half-Heusler HfPtSn: theory against experiment

Lattice constant a. Calculations give 6.414 Å with B3LYP, 6.291 Å with HSEsol, 6.341 Å with DFT (r2SCAN), 6.262 Å with DFT (LDA), 6.324 Å with hybrid DFT (HSE06), 6.317 Å with r2SCAN0, 6.306 Å with DFT-PBEsol, 6.328 Å with PBE+D3, 6.333 Å with r2SCANh, 6.315 Å with vdW-DF-cx, 6.319 Å with r2SCAN+D3, 6.261 Å with HSE06+D3, 6.338 Å with PBE0 and 6.387 Å with DFT-PBE. Experiment gives 6.31 Å (diffraction).

Volume. Calculations give 20.8 Å³/atom with SCAN, 21.22 Å³/atom with PBE0, 21.27 Å³/atom with PET-OMATPES (a learned potential that was trained on r2SCAN), at its own relaxed structure and not DFT's, 21.22 Å³/atom with optB86b-vdW, 20.53 Å³/atom with DFT (LDA), 21.22 Å³/atom with vdW-DF3-opt2, 20.9 Å³/atom with DFT-PBEsol, 21.71 Å³/atom with DFT-PBE, 21.07 Å³/atom with r2SCAN+rVV10, 21.28 Å³/atom with DFT (r2SCAN), 21.63 Å³/atom with MACE-MPA-0 (a learned potential that was trained on PBE), at its own relaxed structure and not DFT's, 20.45 Å³/atom with HSE06+D3, 21.08 Å³/atom with hybrid DFT (HSE06) and 21.01 Å³/atom with r2SCAN0. Experiment gives 20.94 Å³/atom (diffraction).